Ag$_2$PbS$_2$Te (Imm2) by DFT (PBEsol) -> lowest optical phonon at the zone centre (negative if imaginary) 28.50 cm⁻¹
A15 tungsten, -2.4% isotropic strain within the (110) plane by DFT (PBEsol) -> density of states within about 0.2 eV of the Fermi level 0.328 states/eV per atom, energy relative to the unstrained cell 31.32 meV/atom, mean in-plane stress, positive in tension -13.41 GPa
cesium hexafluorobromate (R$\bar{3}$m), ε$_{biax}$ = +2.25% in the (11$\bar{2}$0) plane, all other strains zero by SG4 -> energy relative to the unstrained cell -0.578 meV/atom, mean in-plane stress, positive in tension 0.332 GPa
RuNiGaSi (Pmmm) by DFT (PBEsol) -> bulk modulus 216 GPa
Y$_3$O (R$\bar{3}$c) by DFT (PBEsol) -> resistivity from phonons at 300 K (in the basal plane) 111.2 μΩ cm, resistivity from phonons at 300 K (along c) 34.02 μΩ cm, electron-phonon coupling constant λ 0.409, electrons' mean free path at 300 K 2.901 nm
CrCo3 (Pm-3m) by DFT (PBEsol) -> lowest optical phonon at the zone centre (negative if imaginary) 184.2 cm⁻¹
Hg8S7Se (P3m1) by r2SCAN meta-GGA (remark: without LO-TO splitting) -> highest zone-center phonon 281 cm-1
ordered AlP$_{0.5}$Sb$_{0.5}$ (Pmn2$_1$) by DFT-LDA -> calculated smallest direct gap 0.423 eV
ordered BaZn$_{1.5}$Cd$_{0.5}$O$_3$ (C2) by MACE-MPA-0 (machine-learned potential) -> bulk modulus 86 GPa
BaHfBi$_2$ (R$\bar{3}$m) by DFT (PBEsol) -> volume 32.8 Å³/atom
CuAuIn$_4$ (P4/mmm) by DFT-LDA -> density of states within about 0.4 eV of the Fermi level 0.297 states/eV per atom
CdAlInS$_4$ (I$\bar{4}$) by N12-SX -> calculated band gap 2.83 eV [lab value: CdAlInS4 (hexagonal): band gap 3.2 eV]
Ta2PdSi2 (Immm), on the lattice of Zr2PdSi2 by HSE06 hybrid DFT -> density of states within about 0.2 eV of the Fermi level 0.237 states/eV per atom
WNbRuCu (P2/m) by optB88-vdW (remark: doubtful: it includes the strain energy of another functional's geometry) -> formation energy 0.08 eV/atom
K$_2$LiInBr$_2$Cl$_4$ (P1) by MACE-MPA-0 (machine-learned potential) -> bulk modulus 9 GPa
LiGeP (P3m1) by LDA (VWN) -> electron effective mass 0.36 m_e
ZrTi$_2$S$_2$Se$_4$ (C2/m) by rVV10 -> density of states within about 0.2 eV of the Fermi level 0.198 states/eV per atom
Nb8Cu (I4/mmm) by PET-OMat-S (machine-learned potential) -> formation energy 0.04 eV/atom
CsLi$_2$Bi (Pmmn) by PBEsol+SOC -> volume 32.5 Å³/atom
LaSeCl (Pmmn) by r²SCAN+D3(BJ) -> formation energy -2.51 eV/atom
InSbSe$_3$ (Cmc2$_1$) by Hartree-Fock -> calculated smallest direct gap 6.010 eV [lab value: InSbSe3 (Pnma): band gap 0.92 eV (optical measurement)]
RbAlC$_2$O$_6$ (R$\bar{3}$) by r2SCAN meta-GGA -> electron effective mass 1.39 m_e
In2SnBr2I2 (C2/m) by DFT (PBEsol) -> electron effective mass 0.44 m_e
ZrRu$_2$Si (Fm$\bar{3}$m), at 6 gigapascals by DFT-LDA -> calculated smallest direct gap 0.326 eV
Zn2SiGeSe6 (R3), -0.75% uniaxial strain along [0001] by r²SCAN+D3(BJ) -> calculated smallest direct gap 0.732 eV
CdIn4P4Se (R3m), +3.6% shear strain between [1-100] and [11-20] by evGW0@r²SCAN -> calculated band gap 1.15 eV
SrCd$_2$O$_3$ (Cmmm) by vdW-DF3-opt1 -> volume 16.0 Å³/atom
TaCu$_5$ (P$\bar{6}$2m) by r2SCAN meta-GGA -> density 10.96 g/cm³, mean distance to the nearest neighbour 2.574 Å, lattice constant a 4.484 Å, lattice constant c 4.341 Å, mean distance from the Cu site to its 12 nearest neighbours 2.610 Å
Sr$_2$Au$_4$ZnGaIn$_2$ (C222) by r2SCAN meta-GGA -> bulk modulus 70 GPa
AgSn$_4$ (Ccce) by DFT (PBEsol) -> lowest optical phonon at the zone centre (negative if imaginary) 19.46 cm⁻¹
BaCdOPo (P63mc), +0.75% biaxial strain in the (10-10) plane by r2SCAN meta-GGA (remark: doubtful) -> static dielectric constant 13.2
TaAu (P4/nmm) by DFT (PBEsol) -> volume 17.2 Å³/atom